DFT results

1. Sn6C5Ge [P3m1]: rev-vdW-DF2 mean atomic volume 18.0 A^3/atom
2. In2Ga2P3As [Pmm2], -2% uniaxial strain along [100]: DFT (PBEsol) electron band mass 0.06 m0
3. InGaAlSb3 [Imm2]: vdW-DF-cx (remark: without LO-TO splitting) highest-frequency Γ mode without LO–TO splitting 316 1/cm
4. ordered GaP0.875Sb0.125 [Cm], [010] axis strained uniaxially by +3%: GLLB-SC directionally averaged hole effective mass (harmonic mean) 0.244 m0
5. FePd [R-3m], under biaxial strain of -3% in the (10-10) plane: DFT (PBE) total magnetic moment per atom 1.62 Bohr magnetons per atom; vs measured: unstrained FePd (disordered fcc, Fm-3m): saturation moment per atom = 1.5 μB (298 K, atomically disordered)
6. rocksalt GeSe: r2SCAN meta-GGA mean atomic volume 22.2 A^3/atom; vs measured: GeSe (Pnma): volume = 22.91 Å³/atom (diffraction)
7. Li2Si2O5 [Ccc2]: PBE+D3(BJ) (remark: doubtful: it includes the strain energy of another functional's geometry) E_f -2.66 eV/atom; vs measured: formation enthalpy = -2560 kJ/mol (powder, 298.15 K, hydrofluoric acid solution calorimetry)
8. Cs4SnPbCl12 [P4/mmm]: AM05 (remark: doubtful: it includes the strain energy of another functional's geometry) E_f -1.40 eV/atom
9. ordered Zr0.5Ti0.5N [P4/mmm]: DFT (PBE) (remark: doubtful: it includes the strain energy of another functional's geometry) E_f -1.68 eV/atom
10. 15R-SiC [R3m], +0.75% biaxial strain in the (0001) plane: BLYP directionally averaged hole effective mass (harmonic mean) 0.645 m0; vs measured: unstrained SiC (phase not stated): hole mass = 1 m_e
11. TiSiO4 [Cmmm], +1.6% biaxial strain in the (010) plane: PET-OMat-S (machine-learned potential) (remark: without LO-TO splitting) highest-frequency Γ mode without LO–TO splitting 807 1/cm
12. ordered In0.8Al0.2P0.8Sb0.2 [Cm]: PBEsol+D3 E_f -0.21 eV/atom
13. Sr2TiSnO6 [I4/m], +1.6% uniaxial strain along [001]: mBJ calculated energy band gap 3.88 eV
14. WSSe [P-6m2]: r²SCAN+D3(BJ) E_f -0.80 eV/atom
15. TiWO5 [I4mm]: r2SCAN meta-GGA unit cell dimension a 5.144 Å, unit cell dimension c 9.217 Å, density ρ 4.244 g/cc, avg. NN distance r_NN 1.849 Å
16. Co3PO7 [R3m]: PBE+U calculated E_CBM − E_VBM over the mesh k-points only (may exceed the true E_g, taken as 0 if below 0.1 eV) 1.12 eV
17. KLaHf2O6 [I-42m]: DFT (PBEsol) (remark: without LO-TO splitting) highest-frequency Γ mode without LO–TO splitting 798 1/cm
18. CoPd2Pt [P2/m]: DFT (PBEsol) average nearest-neighbor distance at the 12-coordinate Pt site 2.693 Å
19. Sn3N4 [I-43d]: PET-OMAD-S (machine-learned potential) (remark: without LO-TO splitting) highest-frequency Γ mode without LO–TO splitting 698 1/cm
20. Co2NiCu2 [Imm2], +1% biaxial strain in the (010) plane, other dimensions held: MACE-MPA-0 (machine-learned potential) E_strain 2.661 meV/atom, mean in-plane stress σ_∥ (positive = tensile) 3.664 GPa
21. Nb3MoCo12 [P4/mmm]: revPBE (remark: doubtful: it includes the strain energy of another functional's geometry) E_f -0.12 eV/atom
22. Be12Hf [I4/mmm]: DFT (PBE) density ρ 4.053 g/cc, avg. NN distance r_NN 2.184 Å, unit cell dimension a 7.473 Å, unit cell dimension c 4.206 Å, average nearest-neighbor distance at the 20-coordinate Hf site 2.741 Å
23. Li2Cu3MnF8 [R-3m]: PBE+U mean atomic volume 12.3 A^3/atom
24. Sr2NbInO6 [Fm-3m]: DFT (PBE) calculated energy band gap 3.64 eV